Computed values

DFT-HSE06 predicts that YCu2ScTe4 (P3m1) has a calculated direct band gap of 1.49 eV and a calculated band gap with SOC of 0.70 eV.

DFT-r2SCAN predicts that the (10-10) surface of Ra4ZrO6 (R-3c) has a surface energy γ of 0.74 J/m².

r2SCAN+rVV10 gives the (11-1) surface of Sr2Rh2Sb (C2/c) an electron work function of 2.85 eV.

r2SCAN+rVV10 gives Ba3ScCO3F7 (Cmcm, orthorhombic) a density of 4.77 g/cm³, an energy above the convex hull of competing phases of -1 meV per atom and an atomisation energy per atom of 5.93 eV atom⁻¹.

r2SCANh gives MnCa8Ge7O24 (P-1, triclinic) (remark: the magnetic order is undecided) a magnetic moment of 0.07 Bohr magnetons per atom.

r2SCAN, against HSE06's band edges gives a Li-for-Pb substitution in TiZr4Pb5O15 (Cm, monoclinic) an acceptor CTL w.r.t. VBM of 0.22 eV and an ionisation energy of the defect's deepest level with respect to the closer band edge of 0.22 eV.

DFT-r2SCAN gives the (011) facet of Sn2Rh2Ti (Pmmn, orthorhombic) a surface energy γ of 1.19 J/m².

DFT-r2SCAN gives the (11-3) facet of RuLaCa2O6 (Pc, monoclinic) a surface energy γ of 1.21 J/m².

RPBE predicts that the (010) facet of Pd5SrSb3 (Cmcm, orthorhombic) has a CO adsorption energy (RPBE) of -1.05 eV.

DFT-r2SCAN gives the (010) facet of CuRbO2 (Cmcm, orthorhombic) a surface energy γ of 0.32 J/m².

r2SCAN+rVV10 gives Ruddlesden–Popper Zr2Ba3O7 a modulus of rigidity of 72 GPa and a Young's modulus (Y) of 183 GPa.

r2SCAN+rVV10 predicts that AuKO (I4/mmm, tetragonal) has an enthalpy of formation of -0.95 eV atom⁻¹.

DFT-r2SCAN predicts that an interstitial N atom in ordered Hf0.5Ti0.5C (R-3m, rhombohedral) has a change in total magnetic moment of the cell on adding one N atom of 0.00 Bohr magnetons.

DFT-r2SCAN gives In3CuZr5 (P-62m, hexagonal) a magnetic moment of 0.00 Bohr magnetons per atom.

DFT-r2SCAN gives CdNa (Fd-3m, cubic) a modulus of rigidity of 11 GPa and a Young's modulus (Y) of 30 GPa.

DFT-r2SCAN gives the (100) facet of Ni4Ca3Ge4 (Immm, orthorhombic) (non-spin-polarized) an electron work function of 3.69 eV.

DFT-HSE06 predicts that MoHgN2 (P63mc, hexagonal) has a calculated bandgap energy of 0.00 eV.

DFT-r2SCAN predicts that Be2La2GeO7 (P-421m, tetragonal) has a cell volume per atom of 12.2 A^3/atom. In experiments on it, the volume is 12.26 Å³/atom (diffraction).

DFT-r2SCAN predicts that InGeSe (R-3m) has a cell volume per atom of 28.2 A^3/atom.

r2SCAN+U predicts that Ni8Zn7AgO16 (R-3m, rhombohedral) has an enthalpy of formation of -1.30 eV atom⁻¹.

DFT-HSE06 gives K2Cd(N3)4 (C2/m) a calculated bandgap energy of 4.15 eV.

the study of a defect (r2SCAN+rVV10, against HSE06's band edges, with one trapped carrier's self-interaction removed) predicts that Ca on In's site in In2Se5 (C2/m) has a mid-gap defect formation energy in the most favourable chemical-potential limit of 0.40 eV.

B3LYP predicts that V7Y8SiO32 (I-4, tetragonal) has a density of 4.63 g/cm³ and an energy above the convex hull of competing phases of 89 meV per atom.

DFT-r2SCAN gives the (11-21) facet of Al9NiCa (P63/mmc, hexagonal) (non-spin-polarized) a surface energy γ of 1.04 J/m².

DFT-r2SCAN predicts that Ga2Rh3Ca (P6/mmm, hexagonal) has an enthalpy of formation of -0.70 eV atom⁻¹.

DFT-r2SCAN gives Ti3Si (P63/mmc) an enthalpy of formation of -0.48 eV atom⁻¹.

DFT (LDA) gives NiCoSi4 (P4/mmm, tetragonal) a modulus of rigidity of 86 GPa and a Young's modulus (Y) of 225 GPa.

DFT-r2SCAN gives Er2Rh3Ga5 (Ibam) (remark: 4f moments left out) a magnetic moment of 0.00 Bohr magnetons per atom.

DFT-r2SCAN predicts that an interstitial O atom in Hf5ScN6 (C2/m, monoclinic) has a binding energy (BE) of one additional O atom of 0.92 eV, a volume change on inserting one O atom of 11.8 Å3 and a change in total magnetic moment of the cell on adding one O atom of 0.00 Bohr magnetons.

DFT-r2SCAN predicts that ZrMg2 (C2/m, monoclinic) has a magnetic moment of 0.00 Bohr magnetons per atom.

r2SCAN+rVV10 predicts that the (10-1) surface of X2-Lu2SiO5 (C2/c) has an ionization potential (semilocal DFT) of 7.48 eV and an electron affinity χ from a semilocal functional of 2.49 eV.

DFT-HSE06 predicts that Th2CBr3 (C2/m, monoclinic) has a calculated bandgap energy of 0.32 eV.